Computed values

MACE-MPA-0 (machine-learned potential) run on B19 TiPt, -1% equibiaxial strain in (001) finished: lowest optical phonon at the zone centre (negative if imaginary) = 65.35 cm⁻¹
PBEsol+D3(BJ) run on RbMg4P2As in P4/mmm, +3.6% [100] uniaxial strain, lateral dimensions fixed finished: lowest optical phonon at the zone centre (negative if imaginary) = 45.12 cm⁻¹
PBEsol run on tantalum arsenide in I41md, +1% [001] uniaxial strain finished: lowest optical phonon at the zone centre (negative if imaginary) = 124.5 cm⁻¹
PBEsol run on HgScAu2Si2 in P-6m2 finished: lowest optical phonon at the zone centre (negative if imaginary) = 71.41 cm⁻¹
r²SCAN run on RbLiH2I4 in I222 finished: lowest optical phonon at the zone centre (negative if imaginary) = 23.56 cm⁻¹, mean electronic relative permittivity = 3.266, long-wavelength refractive index (mean over directions) = 1.807
HSE06 run on SrPbLaTaO6 in Cm finished: lowest optical phonon at the zone centre (negative if imaginary) = -30.96 cm⁻¹
PET-OMat-S (machine-learned potential) run on Nb2NiSi2 in P4/mbm finished: lowest optical phonon at the zone centre (negative if imaginary) = 102.3 cm⁻¹
PBEsol run on SnSi7 in P-4m2, -1.2% equibiaxial strain in (001) finished: lowest optical phonon at the zone centre (negative if imaginary) = 69.65 cm⁻¹, mean lattice thermal conductivity at 300 K = 34.45 W/(m K), lattice thermal conductivity across the c axis at 300 K = 40.82 W/(m K), lattice thermal conductivity along the c axis at 300 K = 21.70 W/(m K), mean lattice thermal conductivity at 300 K with a single isotope of each element = 37.04 W/(m K)
rigid-ion Morse (force field) run on BaZn2MgSi2O8 in P-3 finished: lowest optical phonon at the zone centre (negative if imaginary) = 117.1 cm⁻¹
SOGGA run on Ca3AlO in Pm-3m, +1% uniaxial strain along [110] finished: lowest optical phonon at the zone centre (negative if imaginary) = 147.6 cm⁻¹
PBEsol run on TiIrRhIn in I-4m2, +1% (001) biaxial strain, out-of-plane dimension fixed finished: lowest optical phonon at the zone centre (negative if imaginary) = 132.4 cm⁻¹
r²SCAN run on GdCuO2 in P63/mmc, -3% (0001) biaxial strain, out-of-plane dimension fixed finished: lowest optical phonon at the zone centre (negative if imaginary) = 17.65 cm⁻¹
LDA run on Pt2Ag2Zn in I4/mmm finished: lowest optical phonon at the zone centre (negative if imaginary) = 70.07 cm⁻¹
PBEsol run on RbLuTe2 in P63/mmc finished: lowest optical phonon at the zone centre (negative if imaginary) = 22.40 cm⁻¹, mean electronic relative permittivity = 6.955, mean lattice thermal conductivity at 300 K = 1.992 W/(m K), lattice thermal conductivity across the c axis at 300 K = 2.332 W/(m K), lattice thermal conductivity along the c axis at 300 K = 1.313 W/(m K), mean lattice thermal conductivity at 300 K with a single isotope of each element = 2.010 W/(m K)
PBEsol run on SrCuAsF in P4/nmm, [100], [001] shear strain component = +3.38% finished: lowest optical phonon at the zone centre (negative if imaginary) = 58.25 cm⁻¹
PBEsol run on Cd3Sn2S3Se2 in R3m, at 2 GPa (remark: doubtful: differences from other cells or methods may come from unequal k-meshes, smearings or other settings) finished: lowest optical phonon at the zone centre (negative if imaginary) = 46.24 cm⁻¹
PBEsol run on anti-K2NiF4-type Ca4Bi2O, [001], [110] shear strain component = +6.75% finished: lowest optical phonon at the zone centre (negative if imaginary) = 59.26 cm⁻¹
rVV10 run on BaBi2O4 in C2/m, at 1.5 GPa finished: lowest optical phonon at the zone centre (negative if imaginary) = 44.14 cm⁻¹
HISS run on BeZnTe2 in I-42d finished: lowest optical phonon at the zone centre (negative if imaginary) = 74.51 cm⁻¹
r²SCAN run on ScZrGa in I4mm, on the lattice of ScZrAl finished: lowest optical phonon at the zone centre (negative if imaginary) = 143.1 cm⁻¹
PBEsol+D3 run on Ga2AlBN4 in P-42m finished: lowest optical phonon at the zone centre (negative if imaginary) = 198.6 cm⁻¹
HSE06 run on Rb2CsIrCl6 in I4/m finished: lowest optical phonon at the zone centre (negative if imaginary) = -25.05 cm⁻¹
r²SCAN run on InGa5PSb5 in Pmm2 finished: lowest optical phonon at the zone centre (negative if imaginary) = 36.62 cm⁻¹, mean lattice thermal conductivity at 300 K = 11.41 W/(m K), mean lattice thermal conductivity at 300 K with a single isotope of each element = 11.56 W/(m K)
r²SCAN run on Mg2GeO4 in Fd-3m, +1% biaxial strain in the (001) plane finished: lowest optical phonon at the zone centre (negative if imaginary) = 202.9 cm⁻¹, mean electronic relative permittivity = 3.179, long-wavelength refractive index (mean over directions) = 1.783, birefringence (extraordinary less ordinary index) = -0.009 [measured: unstrained Mg2GeO4 (Fd-3m): refractive index = 1.769 (powder, at 589 nm, grain immersion in white light)]
PBEsol run on GaAl2P2As in P3m1, at 0.5 GPa finished: lowest optical phonon at the zone centre (negative if imaginary) = 65.92 cm⁻¹, mean lattice thermal conductivity at 300 K = 38.64 W/(m K), lattice thermal conductivity across the c axis at 300 K = 42.95 W/(m K), lattice thermal conductivity along the c axis at 300 K = 30.02 W/(m K), mean lattice thermal conductivity at 300 K with a single isotope of each element = 39.18 W/(m K)
r²SCAN run on Ni2Te in P63/mmc finished: lowest optical phonon at the zone centre (negative if imaginary) = 82.87 cm⁻¹
r²SCAN run on Hg4SSe3 in P-43m finished: lowest optical phonon at the zone centre (negative if imaginary) = 11.66 cm⁻¹
r²SCAN run on Ca6InGaO2 in Fm-3m, at 4 GPa finished: lowest optical phonon at the zone centre (negative if imaginary) = 46.35 cm⁻¹
r2SCAN+D3(BJ) run on sodium hafnate in C2/c finished: lowest optical phonon at the zone centre (negative if imaginary) = 100.2 cm⁻¹, mean electronic relative permittivity = 2.830, long-wavelength refractive index (mean over directions) = 1.682
r²SCAN run on SnSi2 in P2/m finished: lowest optical phonon at the zone centre (negative if imaginary) = 53.02 cm⁻¹, mean lattice thermal conductivity at 300 K = 24.14 W/(m K), mean lattice thermal conductivity at 300 K with a single isotope of each element = 26.19 W/(m K)
HISS run on MoPt in P4/mmm finished: lowest optical phonon at the zone centre (negative if imaginary) = 133.1 cm⁻¹
CHGNet 0.3.0 (machine-learned potential) run on cubic TiS2 in Fd-3m finished: lowest optical phonon at the zone centre (negative if imaginary) = 89.99 cm⁻¹